First-principles data

Q: What does BLYP give for HgTe [F-43m]?
A: The lattice constant a is 6.834 Å.
Measurements on it find a = 6.46 Å.

Q: What does PBE+D3 give for monoclinic ZrO2 [P21/c]?
A: The bulk modulus is 172 GPa.
Experiment gives it a bulk modulus of 210 GPa (ZrO2 type, 7-coordinated).

Task: estimate the revPBE result for CdP$_{2}$Si chalcopyrite.
Answer: formation energy -0.22 eV/atom
In the lab, it shows a formation enthalpy of -108.8 kJ/mol.

Task: estimate the r2SCAN, corrected for spin-orbit coupling result for ClInS$_{4}$Sb$_{2}$ [No. 12].
Answer: formation energy -0.59 eV/atom

Q: What does r2SCAN0 give for MoI2 [Cmce]?
A: The magnetic moment is 0.00 μB/atom.

Task: estimate the HSE06 result for D022 Ni$_{3}$V.
Answer: magnetic moment 0.00 μB/atom

Task: estimate the DD-r2SCANH with spin-orbit coupling result for chalcopyrite AgGaSe$_{2}$ (on the r2SCAN structure).
Answer: calculated least direct gap 1.53 eV
Experimentally, it has a band gap of 1.7 eV (optical absorption edge).

Q: What does BEEF-vdW give for AuHf [No. 129]?
A: The formation energy is -0.49 eV/atom.

Task: estimate the PBE result for Ba(N3)2 [P21/m].
Answer: static dielectric constant 8.1
In the lab, it shows a static permittivity of 7.7.

Task: estimate the HSE06 result for tetragonal F$_{2}$Mg.
Answer: isotropic shear modulus 54.2 GPa, isotropic Young's modulus 138 GPa, isotropic Poisson's ratio 0.272, elastic constant C11 139 GPa, elastic constant C12 87.9 GPa and elastic constant C13 63.0 GPa
As measured, F2Mg (P42/mnm) has a shear modulus of 55.06 GPa (rutile, polycrystal, 298 K, ultrasonic pulse), a Young's modulus of 138.5 GPa (tetragonal), a Poisson's ratio of 0.269, a C11 of 140.2 GPa (sellaite, single crystal), a C12 of 87 GPa (tetragonal, single crystal, 298 K) and a C13 of 62 GPa (single crystal).

Q: What does r2SCAN0 give for SrGe2 [P-3m1]?
A: The lattice constant a is 4.092 Å and the lattice constant c is 5.192 Å.
As measured, SrGe2 (P-3m1) has a = 4.104, c = 5.165 Å (diffraction).

Task: estimate the r2SCAN+D4 result for Eu2O2(SO4) [C2/c].
Answer: volume 12.3 Å³/atom
As measured, it has a volume of 12.36 Å³/atom (diffraction).

Q: What does PBEsol give for α-Bi?
A: The bulk modulus is 40 GPa.
As measured, it has a bulk modulus of 31.5 GPa (I).

Task: estimate the AM05 result for spinel CdCr$_{2}$S$_{4}$.
Answer: calculated band gap 0.15 eV
In experiments on CdCr2S4 (Fd-3m), the optical gap is 1.57 eV (optical absorption edge at room temperature).

Q: What does B3LYP give for CsGeSe$_{4}$Sm [No. 19]?
A: The formation energy is -1.34 eV/atom.

Q: What does BEEF-vdW give for cubic Laves phase HfV$_{2}$?
A: The magnetic moment is 0.00 μB/atom.

Q: What does rVV10 give for half-Heusler HfPdSn [F-43m]?
A: The calculated least direct gap is 1.24 eV.

Task: estimate the revPBE+D3 result for half-Heusler BiGdPd.
Answer: elastic constant C33 142 GPa, elastic constant C44 40.3 GPa and elastic constant C66 40.3 GPa

Task: estimate the BEEF-vdW result for spinel Cr$_{2}$Se$_{4}$Zn.
Answer: lattice constant a 10.684 Å
When Cr2Se4Zn (Fd-3m) is measured, a = 10.443 Å (cubic).

Task: estimate the rev-vdW-DF2 result for tetragonal rutile O$_{2}$Sn.
Answer: longitudinal speed of sound 6.64 km/s, transverse speed of sound 3.57 km/s and Debye temperature 499 K
As measured, it has a longitudinal speed of sound of 6.91 km/s (polycrystal, ultrasonic), a transverse speed of sound of 3.84 km/s (rutile) and a Debye temperature of 570 K.

Q: What does r2SCAN give for EuGeS$_{4}$Zn [No. 70]?
A: The lattice constant a is 12.191 Å, the lattice constant b is 20.428 Å and the lattice constant c is 20.531 Å.
Experiment gives it a = 12.234, b = 20.398, c = 20.682 Å (296 K, diffraction, on the paper's own axes).

Q: What does rev-vdW-DF2 give for GeMnO$_{3}$ [No. 61]?
A: The spin moment of Mn is 4.03 μB.
Measurements on it find an ordered moment of 4.04 μB (orthopyroxene (enstatite type), for Mn, 4.2 K, second Mn sublattice, neutron diffraction).

Task: estimate the HSE06+D3 result for CaCl2-type Br$_{2}$Ca [No. 58].
Answer: lattice constant a 6.408 Å, lattice constant b 6.864 Å and lattice constant c 4.280 Å
Experiment gives Br2Ca (Pnnm) a = 6.584, b = 6.871, c = 4.342 Å (diffraction, on the paper's own axes).

Task: estimate the HSE06 with spin-orbit coupling result for AgCl$_{6}$Cs$_{2}$In double perovskite (on the r2SCAN+rVV10 structure).
Answer: calculated least direct gap 2.35 eV

Q: What does PET-MAD (a learned potential that was trained on r2SCAN), at its own relaxed structure and not DFT's give for 1T-S$_{2}$Zr?
A: The volume is 23.7 Å³/atom.

Q: What does revTPSS give for alpha-AgGaO$_{2}$ [No. 166]?
A: The volume is 12.1 Å³/atom.
In the lab, AgGaO2 (Pna21) shows a volume of 13.59 Å³/atom (293 K, diffraction).

Task: estimate the BLYP, under hydrostatic pressure result for O$_{4}$PTb [No. 141].
Answer: bulk modulus 122 GPa

Task: estimate the vdW-DF2 result for NaV2O4 [C2/c].
Answer: formation energy -2.52 eV/atom

Task: estimate the HSE06 result for CdO [Fm-3m].
Answer: formation energy -1.04 eV/atom
As measured, CdO (Fm-3m) has a formation enthalpy of -258.2 kJ/mol (monteponite).

Task: estimate the MS2 result for orthorhombic InO$_{4}$V.
Answer: isotropic shear modulus 43.0 GPa, isotropic Young's modulus 110 GPa, isotropic Poisson's ratio 0.280, elastic constant C11 208 GPa, elastic constant C12 65.7 GPa and elastic constant C13 75.2 GPa

Task: estimate the HSE06 result for GdPd [Cmcm].
Answer: magnetic moment 3.68 μB/atom

Task: estimate the r2SCAN result for NaCl-type INa.
Answer: TO phonon at Γ 116 cm⁻¹
In the lab, INa (Fm-3m) shows a zone-centre TO phonon of 116 cm⁻¹ (NaCl type, infrared absorption).